PET-OMat-S (machine-learned potential) gives Ba4SnBr10 in I4/m a mean atomic volume of 38.1 Å^3/atom.
r2SCAN predicts that hexagonal UIr6Ge6 in P6/mmm, no. 191 (remark: not the ground state) has a mean atomic volume of 16.1 Å^3/atom.
PBEsol gives rhombohedral Al4Ti3C6 in R-3m, no. 166 a mean atomic volume of 10.7 Å^3/atom.
PBEsol gives tetragonal TiCuAl2 in P4/mmm, no. 123 a mean atomic volume of 14.3 Å^3/atom.
PBEsol predicts that monoclinic AuAg in P21/m, no. 11 has a mean atomic volume of 16.8 Å^3/atom.
PBEsol predicts that tetragonal AgIn6Sn in P4/mmm, no. 123 has a mean atomic volume of 24.2 Å^3/atom.
PET-MAD-S 1.6 (machine-learned potential) predicts that gahnite (ZnAl2O4) (+1.2% biaxial strain in the (111) plane) has a mean atomic volume of 9.6 Å^3/atom. In experiments on unstrained ZnAl2O4 (Fd-3m), the volume is 9.44 Å³/atom (diffraction).
PBEsol predicts that hexagonal Cu10AlIn in P-62m, no. 189 (+2% biaxial strain in the (0001) plane) has a mean atomic volume of 12.6 Å^3/atom.
PBEsol predicts that rhombohedral HfZr3GeO10 in R3m, no. 160 has a mean atomic volume of 10.5 Å^3/atom.
PET-OMat-S (machine-learned potential) gives orthorhombic WMo in Cmm2, no. 35 (+1% biaxial strain in the (001) plane) a mean atomic volume of 16.2 Å^3/atom.
SOGGA gives monoclinic Bi2S3 in P21/m, no. 11 a mean atomic volume of 27.6 Å^3/atom. When Bi2S3 (Pnma) is measured, the volume is 24.91 Å³/atom (diffraction).
SCAN gives wurtzite HgS a mean atomic volume of 25.8 Å^3/atom. In the lab, HgS (F-43m) shows a volume of 25.05 Å³/atom (diffraction).
HSE06 predicts that cubic CrIr7 in Fm-3m, no. 225 has a mean atomic volume of 13.9 Å^3/atom.
PBEsol predicts that VFe3 in Pm-3n (remark: doubtful) has a mean atomic volume of 11.4 Å^3/atom.
HSE06 predicts that orthorhombic Sc2PbSb in Cmcm, no. 63 has a mean atomic volume of 25.2 Å^3/atom.
PET-OMat-S+D3(BJ) (machine-learned potential) gives tetragonal SNF in P-421c, no. 114 (at 3 GPa) a mean atomic volume of 12.8 Å^3/atom.
PBEsol gives hexagonal CaLa2Ag6 in P6/mmm, no. 191 (-0.8% uniaxial strain along [11-20]) a mean atomic volume of 23.1 Å^3/atom.
SevenNet-0 (machine-learned potential) predicts that tetragonal Ti2Nb2WRu3 in P4mm, no. 99 has a mean atomic volume of 15.9 Å^3/atom.
MACE-MPA-0 (machine-learned potential) predicts that tetragonal NiCo6Al in P4/mmm, no. 123 has a mean atomic volume of 11.2 Å^3/atom.
r2SCAN+D3(BJ) predicts that trigonal Sc2CI2 in P-3m1, no. 164 has a mean atomic volume of 23.1 Å^3/atom.
PET-OMat-S (machine-learned potential) predicts that Li2MnSnSe4 in I-4 (-1.5% biaxial strain in the (110) plane) has a mean atomic volume of 25.6 Å^3/atom.
HSE03 predicts that orthorhombic CdAl2O4 in Imma, no. 74 has a mean atomic volume of 10.5 Å^3/atom.
r2SCAN predicts that trigonal Ti3VAl2N2 in P-3m1, no. 164 has a mean atomic volume of 12.7 Å^3/atom.
MS-PBEl gives tetragonal Lu4SnSiS2 in I-4m2, no. 119 a mean atomic volume of 22.6 Å^3/atom.
HSE06+D3 predicts that orthorhombic ScHOSe in Cmc21, no. 36 has a mean atomic volume of 17.1 Å^3/atom.
PET-OMat-S (machine-learned potential) gives monoclinic Cu2CdSiS4 in C2, no. 5 a mean atomic volume of 19.6 Å^3/atom. Experimentally, Cu2CdSiS4 (Pmn21) has a volume of 19.24 Å³/atom (diffraction).
PET-OMAD-S+D3(BJ) (machine-learned potential) gives tetragonal Sr2SnO4 in P42/ncm, no. 138 a mean atomic volume of 14.4 Å^3/atom.
MS0 gives rhombohedral In7P4As3 in R3m, no. 160 (R3m order with 43% unlike pairs) a mean atomic volume of 27.0 Å^3/atom.
PBEsol predicts that URh2Si2 in I4/mmm (+1.2% biaxial strain in the (110) plane) has a mean atomic volume of 16.0 Å^3/atom. As measured, unstrained URh2Si2 (I4/mmm) has a volume of 15.94 Å³/atom (diffraction).
SCAN+rVV10 gives cubic Pd3In in Pm-3m, no. 221 (+2.4% biaxial strain in the (110) plane) a mean atomic volume of 16.1 Å^3/atom.
PET-OMat-S (machine-learned potential) predicts that rhombohedral TiFeO3 in R3c, no. 161 has a mean atomic volume of 10.9 Å^3/atom. Experiment gives TiFeO3 (R-3) a volume of 10.53 Å³/atom (diffraction).
MACE-MPA-0 (machine-learned potential) gives monoclinic CoPd2NiSi4 in Pm, no. 6 (-3% biaxial strain in the (001) plane) a mean atomic volume of 12.9 Å^3/atom.